Calculated properties

| Crystal | Symmetry | System | Functional | Remark | Result | observed |
|---|---|---|---|---|---|---|
| chalcopyrite AgAlS2 | - | - | r²SCAN+rVV10 | - | total magnetic moment per atom 0.00 μ_B/atom | - |
| Mg4VO5 | C2/m, No. 12 | - | r²SCAN+U | - | mean atomic volume 9.5 Å3/atom | - |
| PNS | P212121, No. 19 | - | HSE | - | calculated direct band gap 4.20 eV | - |
| CaCo2O4 | Fd-3m | - | r²SCAN | - | mean atomic volume 10.7 Å3/atom | - |
| Sc2NbCo2 | Immm | - | r²SCAN | the magnetic order is undecided | site magnetic moment (max.) 0.56 μ_B; saturation magnetisation μ_0M_s 0.00 T; modulus of the electron spin polarization P(E_F) 0.00 %; energy gain of the FM state over the most stable alternative spin configuration -2 meV per magnetic atom | - |
| LiBeP | R3m, No. 160 | - | r²SCAN+rVV10 | - | mean atomic volume 12.5 Å3/atom | LiBeP (P4/nmm): volume = 13.15 Å³/atom (diffraction) |
| Be5Te4Se | I-4, No. 82 | - | r²SCAN+rVV10 | - | mass per unit volume 4.96 g cm⁻³; energy relative to competing phases 17 meV/atom; cohesive energy of the solid 3.76 eV per atom | - |
| YTa2O5N | Pc, No. 7 | gap: HSE06, wavelength: 589, thickness: 500 | r²SCAN with independent particles and HSE06's gap, at long wavelengths | - | static refractive index in the independent-particle approximation 2.25; static birefringence Δn (IPA) 0.011 | - |
| TlAgSc2Te4 | Cmcm, No. 63 | - | r²SCAN | - | mean atomic volume 29.6 Å3/atom | - |
| LiCaMgAlS4 | Pc, No. 7 | (010)-oriented surface | r²SCAN | - | surface energy σ 0.46 J/m2 | - |
| La4Ga6O15 | Cm, No. 8 | - | r²SCAN, for one domain at 0 K | - | abs(d_33) 4.1 pC/N | - |
| CaV2O5 | Pmmn | temperature: 300 | Boltzmann equation in PET-OMat, on a structure that the potential relaxed and DFT didn't | - | off-diagonal share of the lattice thermal conductivity at 300 K in an MLIP-based BTE calculation 7.75 %; relative contribution of four-phonon processes to the scattering of heat-carrying modes at 300 K, from the Boltzmann transport equation with a machine-learned potential 11.0 %; MFP below which phonons contribute 50% of κ_lat at 300 K (ML potential, BTE) 6.4 nm; κ_ph(300 K) along a from Boltzmann transport with a machine-learned force field 4.08 W m⁻¹ K⁻¹; lattice thermal conductivity κ_b at 300 K from BTE calculations with an ML potential 4.97 W m⁻¹ K⁻¹; κ_L,c(300 K) from MLIP + phonon BTE 2.64 W m⁻¹ K⁻¹ | - |
| CO2 | Pa-3 | - | HSE06+D3 | - | enthalpy of formation -1.34 eV per atom | - |
| Al5Se8 | R-3m, No. 166 | - | Meep, on r²SCAN+rVV10 | - | dense-line contrast of the mask 97.6 %; mask-induced best-focus difference between two pitches 5.9 nm | - |
| CaLa2Y | R-3m, No. 166 | - | r²SCAN | - | mean atomic volume 38.0 Å3/atom | - |
| Sc2SiS | I41/amd, No. 141 | - | r²SCAN | - | enthalpy of formation -1.44 eV per atom | - |